Calculated properties

compound, space group, case, functional, remark, mean atomic volume [Å³/atom], experiment
FrK2AgAu2Sb2, C2/m, -, HSE06, -, 33.7, -
Ni4Ru3Al, Pmmm, -0.75% biaxial strain in the (001) plane, PET-OMAD-S (machine-learned potential), -, 11.8, -
TiAl2, Pmmn, -0.75% biaxial strain in the (001) plane, PBEsol, -, 16.1, unstrained TiAl2 (Cmmm): volume = 16.09 Å³/atom (diffraction)
CsGeO6Br, P312, -, AM05, -, 16.3, -
Co4RhNiAl6, Imm2, +0.5% uniaxial strain along [001], r2SCAN, doubtful, 11.9, -
Y6ScGaN8, P2/m, -1.5% biaxial strain in the (001) plane, r2SCAN, -, 13.3, -
Ni2Pd2Au3In2, P1, Cm order, MACE-MPA-0 (machine-learned potential), -, 16.3, -
In2GaP3, P-4m2, -, PBEsol, -, 23.5, -
HfZrO2Se2, Pmm2, -, rSCAN, -, 19.8, -
Li2CaZrAs4, P4mm, -, optB88-vdW, -, 19.5, -
AgCNSe, Pnnm, +2.4% biaxial strain in the (010) plane, r2SCAN, -, 23.1, -
FePO4, I4_1/a, at 6 GPa, r²SCAN+rVV10, -, 8.8, "FePO4 (P3121) at ambient pressure: volume = 13.66 Å³/atom (293 K, diffraction)"
ZnHfO3, R3c, -, HSE06, -, 11.5, -
Nb6FeRh, Pm-3, -, r²SCAN+rVV10, -, 16.5, -
YLu2TaO7, Cmcm, +0.75% biaxial strain in the (001) plane, HSE06, -, 13.0, -
CrMoN2, P-3m1, -, r2SCAN, -, 9.1, -